Computed values

3R-Ta₂CS₂ (space group R3̄m, #166), biaxially strained by +3% in the (0001) plane
functional: HISS
calculated VBM–CBM gap: 0.00 eV

Hg₃ZrSe₂Br₆ (space group P2₁/c, #14)
functional: TPSS
calculated VBM–CBM gap: 2.19 eV

CaLaAuZn (space group F4̄3m, #216)
functional: HSE06
calculated VBM–CBM gap: 0.00 eV

MgGa₂HfO₆ (space group R3, #146)
functional: HSE06
calculated VBM–CBM gap: 5.43 eV

Ni₂Mo₃O₈ (space group P6₃mc, #186), +2% biaxial (0001) strain at constant perpendicular cell length
functional: PBEsol
remark: doubtful: this method may have relaxed the cell to another structure than the given one
calculated VBM–CBM gap: 0.00 eV
lab value: unstrained Ni2Mo3O8 (polar hexagonal A2Mo3O8 (kamiokite type), P63mc): band gap 1.7 eV (single crystal, optical transmittance)

stannite Cu₂HgGeS₄ (space group I4̄2m, #121), +2% biaxial (100) strain at constant perpendicular cell length
functional: LDA
calculated VBM–CBM gap: 0.00 eV
lab value: unstrained Cu2HgGeS4 (high-temperature orthorhombic, Pmn21): band gap 1.6 eV

KAsHf₂O₆ (space group Amm2, #38)
functional: PBE0@PBE
calculated VBM–CBM gap: 5.78 eV

SrRhO₆I (space group P312, #149)
functional: TPSS
calculated VBM–CBM gap: 2.11 eV

CdPt₅Pd₂ (space group I4/mmm, #139), [001], [100] shear strain component = +1.8%
functional: HISS
calculated VBM–CBM gap: 0.00 eV

NaAg₃ZrSe₂S₂ (space group Cmm2, #35)
functional: r2SCAN0+SOC
calculated VBM–CBM gap: 3.06 eV

Si₂H₄O₂SSe (space group Pc, #7)
functional: rVV10
calculated VBM–CBM gap: 2.81 eV

Sc₂YB₂N₅ (space group R3m, #160), pressure: 1.5 GPa
functional: optB88-vdW
calculated VBM–CBM gap: 0.00 eV

TaMnCu₆ (space group P4/mmm, #123), in the unit cell of TaMnNi₆
functional: PBEsol+DMFT
calculated VBM–CBM gap: 0.00 eV

KNaSrCaI₆ (space group R3, #146), +2% strain applied along the [112̄0] axis
functional: PBEsol
calculated VBM–CBM gap: 3.87 eV

GaSbSe (space group Cm, #8)
functional: rev-vdW-DF2
calculated VBM–CBM gap: 0.99 eV

C5H8BrIN2OS (space group P-1)
functional: rVV10
calculated VBM–CBM gap: 2.16 eV

D019 WCo₃ (space group P6₃/mmc, #194), biaxially strained by +1.6% in the (101̄0) plane
functional: HSE06
calculated VBM–CBM gap: 0.00 eV

AgHS (space group Pmc2₁, #26)
functional: evGW0@r2SCAN
calculated VBM–CBM gap: 2.23 eV

HfNiGa (space group P6̄2m, #189)
functional: PBEsol
calculated VBM–CBM gap: 0.00 eV

C₄H₆Cl₁₀Si₄ (space group P1̄, #2), pressure: 2 GPa
functional: HSE06+D3(BJ)
calculated VBM–CBM gap: 6.35 eV

Mg₂SnHgSe₄ (space group C2/m, #12)
functional: HSE06
calculated VBM–CBM gap: 0.00 eV

CaB₂Se₄ (space group Cccm, #66), in the unit cell of CaB₂S₄
functional: PBEsol
calculated VBM–CBM gap: 0.97 eV

TiBrI₂ (space group Ama2, #40), +1% strain applied along the [010] axis
functional: PBEsol+DMFT
calculated VBM–CBM gap: 0.00 eV

NiIn4Ag (space group P4/mmm), +1% biaxial strain in the (001) plane
functional: LDA
calculated VBM–CBM gap: 0.00 eV